Simulation summary

Compound  Space group  Method  Result  observed
C2H6N4S  P-1, #2  r2SCAN+rVV10  hole effective mass mh* at 22° from [010] 4.6 m0; effective mass of holes in a direction inclined at 12° to [01−1] 8.4 m0; hole eff. mass (9° from bc-plane normal) 24 m0  -
Ca5Mg2Ga  Pbam  r2SCAN  gallium 4s occupation number per atom 1.7; occupied Ga 4s band center relative to the Fermi level -5.70 eV; gallium 4p occupation number per atom 3.6; occupied Ga 4p band center relative to the Fermi level -1.15 eV  -
Ta3NbC2As2  P3m1, #156  r2SCAN  Ta 5d projected DOS at the Fermi level (states/eV per Ta atom) 0.44; Nb 4d projected DOS at the Fermi level (states/eV per Nb atom) 0.54; C 2p projected DOS at the Fermi level (states/eV per C atom) 0.074; As 4s projected DOS at the Fermi level (states/eV per As atom) 0.014; As 4p projected DOS at the Fermi level (states/eV per As atom) 0.15  -
Y2Pt9Zn  P4/mmm, #123  r2SCAN  Bader volume averaged over Y sites 12.1 Å³; Bader volume averaged over Pt sites 18.1 Å³; Bader volume averaged over Zn sites 10.0 Å³  -
potassium pentasulfide (K2S5)  P212121, #19  HSE06  calculated bandgap energy 2.7 eV  -
LaMgGe2  Pnma, #62  r2SCAN  CIE L* 74; CIELAB a* 2; CIELAB b* (+ yellow, − blue) -4; chroma in the CIE L*a*b* colour space 5  -
MnTa2S6  P-1  r2SCAN+rVV10  elastic stiffness constant C11 138 GPa; elastic stiffness constant C12 13.5 GPa; elastic stiffness constant C13 20.9 GPa; elastic stiffness constant C22 35.8 GPa; elastic stiffness constant C23 30.7 GPa; elastic stiffness constant C33 57.0 GPa  -
CsSi2BO6  I41/acd  r2SCAN  atomic volume 14 A^3/atom  volume = 13.66 Å³/atom (diffraction)
LaIrAs2  Cmcm  r2SCAN  absorption cross section per particle volume (C_abs/V) for a small sphere immersed in water, 400 to 700 nm 15 μm²/μm³; absorption cross section per particle volume (C_abs/V) for a small sphere immersed in water, 700 to 1350 nm 7.2 μm²/μm³  -
BaPt2SnBi  P21/m, #11  r2SCAN+rVV10  Ba 5d projected DOS at the Fermi level (states/eV per Ba atom) 0.32; Pt 5d projected DOS at the Fermi level (states/eV per Pt atom) 0.29; Sn 5s projected DOS at the Fermi level (states/eV per Sn atom) 0.070; Sn 5p projected DOS at the Fermi level (states/eV per Sn atom) 0.48; Bi 6s projected DOS at the Fermi level (states/eV per Bi atom) 0.058; Bi 6p projected DOS at the Fermi level (states/eV per Bi atom) 0.43  -
Zr3CN2  Immm, #71  r2SCAN  C-site Vzz 0.33 ×10²¹ V/m²; asymmetry parameter η of the C EFG tensor 0.71; N-site Vzz -0.40 ×10²¹ V/m²; asymmetry parameter η of the N EFG tensor 0.38; N quadrupolar coupling constant CQ (absolute value) 0.197 MHz; highest nuclear quadrupole resonance frequency of nitrogen 0.167 MHz  -
MgSnAsP  I212121  r2SCAN  Eg (r2SCAN, no SOC) 1.42 eV  -
Ba2Rh3PtSn4  P-4m2, #115  r2SCAN  Drude plasma energy ħΩ_p 3.81 eV; vF,rms 4.34 ×10⁵ m/s; ρλ 15.7 ×10⁻¹⁶ Ω m²; lowest plasma frequency ωp 1.85 eV; largest principal plasma frequency 4.48 eV; ρλ along the most favorable axis 11.4 ×10⁻¹⁶ Ω m²  -
C24H12Br2F8N6O2  P-1, #2  r2SCAN+rVV10  O-site Vzz 19.5 ×10²¹ V/m²; asymmetry parameter η of the O EFG tensor 0.45; O quadrupolar coupling constant CQ (absolute value) 12.1 MHz; highest nuclear quadrupole resonance frequency of oxygen 3.49 MHz; Br-site Vzz 85.1 ×10²¹ V/m²; asymmetry parameter η of the Br EFG tensor 0.12  -
CuAg6Au5  Immm, #71  r2SCAN  copper 3d occupation number per atom 9.8; occupied Cu 3d band center relative to the Fermi level -2.35 eV; silver 4d occupation number per atom 9.9; occupied Ag 4d band center relative to the Fermi level -4.71 eV; gold 5d occupation number per atom 9.8; occupied Au 5d band center relative to the Fermi level -4.38 eV  -
CsTlTiCl6  P312  r2SCAN+rVV10  atomic volume 35 A^3/atom  -